ZrSSe (P3m1, trigonal) by HSE06 → calculated bandgap 1.1 eV; vs observed: ZrSSe (alloy, P-3m1): band gap = 1.32 eV (optical absorption)
NaNbO3 (sodium metaniobate) (Amm2, orthorhombic) by HSE06@PBE → calculated bandgap 3.9 eV; vs observed: NaNbO3 (Pbcm): band gap = 3.4 eV (approximate typical value)
Hf2ZrSe3Te3 (P3m1, trigonal), -0.5% biaxial strain in the (0001) plane by PBE+D3(BJ) → calculated bandgap 0.0 eV
YGaAl2N4 (C2/m, monoclinic), +1% uniaxial strain along [100] by HSE06@PBE → calculated bandgap 3.1 eV
Pb2SnTiO6 (P4/mmm, tetragonal) by r²SCAN+rVV10 → calculated bandgap 2.2 eV
HfS2 (P42/nmc) by HSE06@PBE → calculated bandgap 1.6 eV; vs observed: HfS2 (P-3m1): band gap = 2.02 eV (300 K, transmittance and thermoreflectance)
TiSn2Te6 (P-3m1, trigonal) by HSE06 → calculated bandgap 0.0 eV
Ga2Al2SnO8 (C2/m, monoclinic), -1% biaxial strain in the (100) plane by PBEsol → calculated bandgap 3.0 eV
Ta3SbO10 (P4mm) by HSE06 → calculated bandgap 3.0 eV
Hf2Sn2Se3S5 (Cm, monoclinic), +3% shear strain between [010] and [100] by LDA → calculated bandgap 0.0 eV
TaHf2C3 (P-3m1, trigonal) by PBE → calculated bandgap 0.0 eV
SbAl3PAs3 (Pm, monoclinic) by LDA → calculated bandgap 0.0 eV